Q: What does SevenNet-l3i5 (machine-learned potential) give for AgLaNCl (space group R3m, no. 160)?
A: The average volume per atom is 21 Å3/atom.

Task: estimate the GGA-PBEsol result for SrTeO3 (space group P21/m).
Answer: average volume per atom 16 Å3/atom
In the lab, SrTeO3 (C2) shows a volume of 17.89 Å³/atom (295 K, diffraction).

Q: What does GGA-PBEsol give for YSc2In2N5 (space group Immm, no. 71) (+2% biaxial strain in the (100) plane)?
A: The harmonic average of the effective mass of holes over crystal directions is 0.437 m₀, the E_strained − E_unstrained is 11.59 meV atom⁻¹ and the average in-plane stress (σ_xx + σ_yy)/2 (tensile > 0) is 7.473 GPa.

Q: What does GGA-PBE give for BaSrF4 (space group P4/mmm, no. 123)?
A: The elastic tensor component C33 is 103.1 GPa, the elastic tensor component C44 is 24.33 GPa, the ν (Hill average) is 0.301, the aggregate compressional wave velocity V_P is 4.589 km/s, the transverse acoustic velocity v_T in polycrystalline form is 2.449 km/s and the Debye temperature from elastic constants is 307.3 K.